Simulation summary

Formula & Symmetry & System & Functional & Remark & Result & observed \\
\hline
Hf1 In2 Tl1 & I-4m2 & - & PBEsol & - & elastic Debye temperature 223.7 K & - \\
Fe2 Ga1 Y2 & Immm & fixed Y$_2$Ru$_2$Ga cell & SevenNet-0 (machine-learned potential) & - & lowest optical phonon at the zone centre (negative if imaginary) 83.82 cm⁻¹ & - \\
indium metal & Cmcm & - & r2SCAN & - & volume 27 Å³/atom & In (I4/mmm): volume 25.49 Å³/atom (diffraction) \\
Zr4V3CrGe4 & C2/m & at 15 GPa & PET-OMAD-S (machine-learned potential) & without LO-TO splitting & highest zone-center phonon frequency 343 cm-1 & - \\
scheelite scandium orthovanadate & - & - & r2SCAN & - & volume 10 Å³/atom & ScVO4 (I41/amd): volume 11.72 Å³/atom (diffraction) \\
S1 Se2 Te1 V2 & P3m1 & - & TM & - & net magnetic moment 0.4 μB/atom & - \\
Ga3 Ge2 O14 Sb1 Sr3 & P321 & biaxially strained by +1.5% in the (0001) plane & GW (G₀W₀@r2SCAN) & - & computed band gap 5.5 eV & - \\
Co4 Mn1 Ti3 & Im-3m & - & PET-OMat-S (machine-learned potential) & - & longitudinal speed of sound in a polycrystal 5.973 km/s; transverse speed of sound in a polycrystal 3.260 km/s; elastic Debye temperature 461.6 K & - \\
Ag1 Cl4 In1 & I-4 & under an applied pressure of 6 GPa & r2SCAN & - & lowest optical phonon at the zone centre (negative if imaginary) 36.21 cm⁻¹; mean electronic relative permittivity 3.655; long-wavelength refractive index (mean over directions) 1.912 & - \\
Ca2 N3 Sb1 & C2/c & - & r2SCAN+D3(BJ)-ATM & - & formation energy -0.7 eV/atom & - \\
Hf2MgN & Cmcm & - & r2SCAN & - & density 9.788 g/cm³; mean distance to the nearest neighbour 2.348 Å; lattice constant a 3.218 Å; lattice constant b 18.34 Å; lattice constant c 4.546 Å; mean distance from the Mg site to its 2 nearest neighbours 2.730 Å & - \\
As2 Cu2 Hg1 Sr1 & P-3m1 & - & HSE06 & - & formation energy -0.4 eV/atom & - \\
cubic titanium(IV) oxide & Fm-3m & - & LDA & - & lowest optical phonon at the zone centre (negative if imaginary) 99.17 cm⁻¹ & - \\
cubic indium monophosphide & F-43m & biaxially strained by -1.5% in the (110) plane & HSE06 & - & computed band gap 1.4 eV & unstrained InP (sphalerite, F-43m): band gap 1.35 eV (at Γ) \\
CuAu-ordered copper indium ditelluride & P-4m2 & - & r2SCAN & - & volume 30 Å³/atom & CuInTe2 (I-42d): volume 29.33 Å³/atom (diffraction) \\
AlB2-type ZrB2 & P6/mmm & +4.5% shear strain between [0001] and [1-100] & PET-MAD-S 1.6 (machine-learned potential) & - & energy relative to the unstrained cell 13.92 meV/atom; shear stress 10.01 GPa & - \\
Hg2 Mg1 Se5 Zn2 & Imm2 & - & r2SCAN & - & volume 26 Å³/atom & - \\
Al4P2AsSb & Pmm2 & - & PBEsol & - & volume 23 Å³/atom & - \\
C1 O3 Rb1 & R-3c & fixed CsCO$_3$ cell & HISS & - & computed band gap 0.0 eV & - \\
Cr1 F3 O3 Rb3 & R3 & - & CHGNet 0.3.0+D3(BJ) (machine-learned potential) & - & lowest optical phonon at the zone centre (negative if imaginary) 49.64 cm⁻¹ & - \\
Co3 Ir1 Nb4 & I4/mmm & uniaxially strained by -1.5% along [110] & HSE06 & - & lowest optical phonon at the zone centre (negative if imaginary) -29.56 cm⁻¹ & - \\
CTiV & P-3m1 & 2 + 2 superlattice & GFN1-xTB (tight binding) & - & volume 12 Å³/atom & - \\
Hf2 Se6 Sn1 & R-3 & - & r2SCAN+D3(BJ) & - & lowest optical phonon at the zone centre (negative if imaginary) 47.21 cm⁻¹ & - \\
hexagonal Pd2Ge & P-62m & -3% biaxial strain in the (0001) plane & HSE12s & - & lowest optical phonon at the zone centre (negative if imaginary) 65.79 cm⁻¹ & - \\
Li2 N1 O4 Tl1 & I-42m & - & PBEsol & without LO-TO splitting & highest zone-center phonon frequency 848 cm-1 & - \\
Nb1 O6 Sn1 Sr2 & I4/m & - & r2SCAN & - & density of states within about 0.2 eV of the Fermi level 0.284 states/eV per atom & - \\
Sr2MgZn & P4/mmm & +2.25% shear strain between [100] and [001] & PBEsol & without LO-TO splitting & highest zone-center phonon frequency 169 cm-1 & - \\
Cu2 La1 O2 Te2 Y1 & P4mm & - & PBEsol & - & bulk modulus 79 GPa & - \\
Br2 I2 Sn1 & C2/c & under an applied pressure of 4.5 GPa & revPBE0 & - & computed smallest direct gap 3.371 eV & - \\
Mn6GaSn2Si3 & Cmmm & at 16 GPa & PBEsol & - & longest distance from Mn to its first shell of neighbours 2.765 Å; change in volume -9.447 % & - \\
In1 Na1 S2 & P-3m1 & - & PET-OMat-S (machine-learned potential) & - & shear modulus (Hill average) 24.08 GPa; Young's modulus (Hill average) 61.14 GPa; elastic constant C11 96.12 GPa; elastic constant C12 37.51 GPa; elastic constant C13 14.43 GPa; elastic constant C33 79.73 GPa & - \\
Br1 Cl2 I3 Y2 & P1 & - & HSE06+D3 & - & density 3.622 g/cm³; mean distance to the nearest neighbour 2.803 Å; lattice constant a 7.133 Å; lattice constant b 7.424 Å; lattice constant c 7.279 Å; mean distance from Br to its 2 nearest neighbours 2.799 Å & - \\